DFT results

In7Sn2 in P-31m
functional: DFT-HSE06
remark: doubtful
mean density of states in a window of roughly ±0.4 eV centred on EF: 0.423 states/eV per atom

chalcopyrite CuInS2 in I-42d, P substituting for In, 1 in 8
functional: DFT-PBEsol
calculated maximum bandgap in the neighbourhood of the Fermi energy: 0.210 eV
calculated HOMO-LUMO energy gap ΔEHL: 0.210 eV
measured: undoped CuInS2 (chalcopyrite, I-42d): band gap = 1.53 eV (single crystal, 300 K, spectroscopic ellipsometry)

wurtz-kesterite Li2CoSnS4, neutral sulfur monovacancy (V_S) (site 1 of 4), periodic cell with 32 atoms
functional: DFT (LDA)
total spin moment ms of the cell: 12 Bohr magnetons
largest on-site spin moment: 2.321 Bohr magnetons

Ni6Ga8Al in R-3
functional: HISS
mean density of states in a window of roughly ±0.4 eV centred on EF: 0.209 states/eV per atom